DFT results

| Formula | Symmetry | Case | Method | Remark | Result | experiment |
|---|---|---|---|---|---|---|
| Se | C2/m | - | PW91 | - | average band velocity magnitude at EF 5.661 10⁵ m/s | - |
| Mo9PtRuCu | P4mm | - | MACE-MPA-0 (machine-learned potential) | - | second-order elastic constant C44 53.04 GPa; polycrystalline Poisson's ratio ν (Hill average) 0.431; aggregate compressional wave velocity VP 4.973 km s⁻¹; vt (polycrystal) 1.729 km s⁻¹; Debye temperature from elastic constants 235.8 K | - |
| HfSiC₂ | P3m1 | lattice parameters set to TiSiC₂ values | PBEsol | - | hole effective mass mh* harmonically averaged over directions 0.565 m_e | - |
| rock-salt GaN | Fm-3m | - | r2SCAN+D3(BJ) | - | E − EWZ 377.0 meV atom⁻¹ | - |
| Rb₂NiTe₂ | Immm | - | MACE-MPA-0 (machine-learned potential) | - | formation energy from the elements -0.7 eV/atom | - |
| cubic perovskite CsCdF₃ | - | - | PBE+D4 | doubtful | hole effective mass mh* harmonically averaged over directions 1.011 m_e | - |
| InGaS₂ | P4/mmm | - | PET-MAD-S 1.6 (machine-learned potential) | - | bulk modulus 62 GPa | - |
| cubic Co₃O₄ | - | - | SCAN | - | largest local magnetic moment (spin contribution) 2.610 μB | ordered moment = 3.26 μB (spinel, powder, for Co, 4.2 K, neutron diffraction) |
| Cd₂SSe | R3m | - | PBEsol | - | formation energy from the elements -0.6 eV/atom | - |
| Sn₂FeH₆ | Fm3̄m | - | MACE-MPA-0 (machine-learned potential) | doubtful: the cell is unstable against strain in DFT | second-order elastic constant C11 61.97 GPa; second-order elastic constant C12 50.93 GPa; second-order elastic constant C44 -12.00 GPa | - |
| WGeC2 | P3m1 | - | r2SCAN+rVV10 | doubtful: it includes the strain energy of another functional's geometry | formation energy from the elements 0.5 eV/atom | - |
| C | - | nanosheet | SCAN | doubtful | work function φ 4.2 eV | - |
| Si3C | R3m | at 10 GPa | PET-OMat-S (machine-learned potential) | - | atomic volume 13 A^3/atom | - |
| Cu₂CoPtAl₄ | Cmmm | biaxially strained by -1% in the (100) plane | PBEsol | - | theoretical Eg 0.0 eV | - |
| CaCO₃ | Pnma | - | PBE+D3(BJ) | doubtful | hole effective mass mh* harmonically averaged over directions 2.890 m_e | - |
| SnSi₂C₃ | Cm | lattice parameters set to GeSi₂C₃ values | optB88-vdW | - | theoretical Eg 0.0 eV | - |